{"compound": "chalcopyrite MgSiAs₂", "space_group": "I-42d, tetragonal", "method": "LDA", "calculated bandgap energy [eV]": 1.05, "expt.": "optical gap = 1.83 eV (at an unstated temperature)"}
{"compound": "cubic PdRhY₂", "space_group": "Fm-3m, cubic", "method": "PET-MAD-S 1.6 (machine-learned potential)", "ΔE_f [eV atom⁻¹]": -0.92}
{"compound": "orthorhombic Au₂Pd₃V", "space_group": "Cmmm, orthorhombic", "method": "r²SCAN", "remark": "not the ground state", "ΔE_f [eV atom⁻¹]": -0.23}
{"compound": "monoclinic SnLiCsBr₄Cl₂", "space_group": "C2, monoclinic", "method": "PET-MAD-S 1.6 (machine-learned potential)", "ΔE_f [eV atom⁻¹]": -1.49}
{"compound": "tetragonal LiBa₂", "space_group": "I4/mcm, tetragonal", "method": "HSE06", "remark": "without LO-TO splitting", "highest Γ-point phonon frequency [1/cm]": 206}
{"compound": "rhombohedral SbCrF₆", "space_group": "R-3, rhombohedral", "method": "r²SCAN", "lowest Γ-point phonon frequency excluding acoustic modes (imaginary reported as negative) [1/cm]": 114.5}
{"compound": "TaS", "space_group": "P63/mmc", "method": "HSE06", "V/N [Å3/atom]": 15.1}
{"compound": "monoclinic HgCu₂SiSTe₂Se", "space_group": "Cm, monoclinic", "method": "r²SCAN", "orientationally averaged effective hole mass (harmonic average) [m₀]": 0.271, "highest zone-center phonon frequency of the computed cell [1/cm]": 470.3, "ΔE_mix vs. Cm Cu₂HgSiSSe₃ and Cm Cu₂HgSiSTe₃ [meV atom⁻¹]": 13.16}
{"compound": "hexagonal VTe₂", "space_group": "P-6m2, hexagonal", "system": "at the lattice parameters of MoTe₂", "method": "HSE06", "total magnetic moment per atom [μB/atom]": 0.33}
{"compound": "trigonal ordered Hf₀.₂₅Zr₀.₂₅Ti₀.₅S₂", "space_group": "P3m1, trigonal", "system": "uniaxially strained by -3% along [11-20]", "method": "HSE06+D3(BJ)", "calculated bandgap energy [eV]": 0.82}
{"compound": "chalcopyrite InCuS₂", "system": "biaxial ε_∥ = -3%, (100) plane", "method": "r²SCAN", "V/N [Å3/atom]": 20.8, "expt.": "unstrained InCuS2 (I-42d): volume = 21.20 Å³/atom (diffraction)"}
{"compound": "cubic AlCuPdIr", "space_group": "F-43m, cubic", "method": "LDA", "electronic DOS in a window of about ±0.2 eV centered on the Fermi energy [states/eV per atom]": 0.360, "mean Fermi speed [10⁵ m/s]": 5.626}